Calculations on thallium bismuth ditelluride (space group #166) with PET-OMAD-S (machine-learned potential) yield an elastic constant C44 of 29.66 GPa, a Poisson's ratio (Hill average) of 0.266, a longitudinal speed of sound in a polycrystal of 2.581 km/s, a transverse speed of sound in a polycrystal of 1.456 km/s and an elastic Debye temperature of 149.5 K.
With DFT-PBEsol, we obtain for LiS₂Y (space group #166) an elastic constant C44 of 24.41 GPa, a highest zone-centre vibration of the computed cell of 308.7 cm⁻¹, a Poisson's ratio (Hill average) of 0.242, a longitudinal speed of sound in a polycrystal of 5.327 km/s, a transverse speed of sound in a polycrystal of 3.107 km/s and an elastic Debye temperature of 380.6 K.
With MACE-MPA-0 (machine-learned potential), we obtain for Al₂CuRh (space group #123) an elastic constant C44 of 91.28 GPa, a Poisson's ratio (Hill average) of 0.312, a longitudinal speed of sound in a polycrystal of 5.877 km/s, a transverse speed of sound in a polycrystal of 3.070 km/s and an elastic Debye temperature of 431.6 K.
Calculations on CdPb₂Te₃ (space group #164) with DFT-PBEsol yield an elastic constant C44 of 24.76 GPa, a Poisson's ratio (Hill average) of 0.323, a longitudinal speed of sound in a polycrystal of 3.033 km/s, a transverse speed of sound in a polycrystal of 1.550 km/s and an elastic Debye temperature of 164.2 K.
With DFT-PBE, we obtain for rocksalt yttrium monosulphide an elastic constant C44 of 22.70 GPa, a Poisson's ratio (Hill average) of 0.300, a longitudinal speed of sound in a polycrystal of 5.712 km/s, a transverse speed of sound in a polycrystal of 3.051 km/s and an elastic Debye temperature of 367.9 K. Experiment gives it a C44 of 30 GPa, a Poisson's ratio of 0.284 (single crystal, isotropic average of ultrasonic single-crystal elastic constants), a longitudinal speed of sound of 5794 m/s, or 5.794 km/s (NaCl type, polycrystal), a transverse speed of sound of 3181 m/s, or 3.181 km/s (NaCl type, polycrystal) and a Debye temperature of 387 K (NaCl structure, from elastic constants, from measured elastic constants).
With MACE-MPA-0 (machine-learned potential), we obtain for C₂HfTi (space group #129) an elastic constant C44 of 170.8 GPa, a Poisson's ratio (Hill average) of 0.192, a longitudinal speed of sound in a polycrystal of 7.441 km/s, a transverse speed of sound in a polycrystal of 4.594 km/s and an elastic Debye temperature of 667.3 K.
Calculations on BeCdZnTe3 (space group P3m1) with PET-OMAD-S (machine-learned potential) yield an elastic constant C44 of 17.42 GPa, a Poisson's ratio (Hill average) of 0.311, a longitudinal speed of sound in a polycrystal of 3.627 km/s, a transverse speed of sound in a polycrystal of 1.900 km/s and an elastic Debye temperature of 208.4 K.
Calculations on AgAlCuTi (space group #99) with MACE-MPA-0 (machine-learned potential) yield an elastic constant C44 of 81.62 GPa, a Poisson's ratio (Hill average) of 0.320, a longitudinal speed of sound in a polycrystal of 5.281 km/s, a transverse speed of sound in a polycrystal of 2.719 km/s and an elastic Debye temperature of 365.2 K.
With MACE-MPA-0+D3(BJ) (machine-learned potential), we obtain for magnesium metagermanate (space group #167) an elastic constant C44 of 52.99 GPa, a Poisson's ratio (Hill average) of 0.268, a longitudinal speed of sound in a polycrystal of 6.737 km/s, a transverse speed of sound in a polycrystal of 3.792 km/s and an elastic Debye temperature of 564.4 K. In experiments on MgGeO3 (ilmenite structure, R-3), the longitudinal speed of sound is 7.97 km/s (polycrystal) and the transverse speed of sound is 4.21 km/s (polycrystal).
Calculations on Mo3Ag (space group Pm-3m) with DFT-r2SCAN yield an elastic constant C44 of 157.8 GPa, a Drude plasma energy (mean over directions) of 6.754 eV, a resistivity times mean free path, ρλ (mean over directions) of 7.801 10⁻¹⁶ Ω m², a Poisson's ratio (Hill average) of 0.328, a longitudinal speed of sound in a polycrystal of 5.835 km/s and a transverse speed of sound in a polycrystal of 2.950 km/s.
With PET-OMAD-S (machine-learned potential), we obtain for KO₂Y (space group #166) an elastic constant C44 of 33.38 GPa, a Poisson's ratio (Hill average) of 0.243, a longitudinal speed of sound in a polycrystal of 6.013 km/s, a transverse speed of sound in a polycrystal of 3.502 km/s and an elastic Debye temperature of 461.9 K.
With PET-MAD-S 1.6 (machine-learned potential), we obtain for AlCu (space group P63/mmc) an elastic constant C44 of 53.06 GPa, a Poisson's ratio (Hill average) of 0.285, a longitudinal speed of sound in a polycrystal of 5.610 km/s, a transverse speed of sound in a polycrystal of 3.074 km/s and an elastic Debye temperature of 430.7 K.